crystal  symmetry  functional  volume per atom [Å³/atom]  experiment
europium oxyhydroxide (EuO(OH))  Pmn2_1  r²SCAN  11.6  -
PdBrCl  C2/m  r2SCAN+rVV10  24.7  -
BaMg2  P63/mmc  GGA-PBE  33.8  volume = 34.04 Å³/atom (293 K, diffraction)
Fe1 Mn4 Pt5  Pmmm  r²SCAN  14.6  -
GaV4S8  R3m  GGA-PBE  17.5  volume = 17.23 Å³/atom (diffraction)
Ag1 Te2 Y1  Fd-3m  r2SCAN+rVV10  28.8  -
Hf2Ti3Ni9In5  C2  r²SCAN  15.0  -
sulfohalite (Na6(SO4)2ClF)  -  r²SCAN  14.0  volume = 14.19 Å³/atom (diffraction)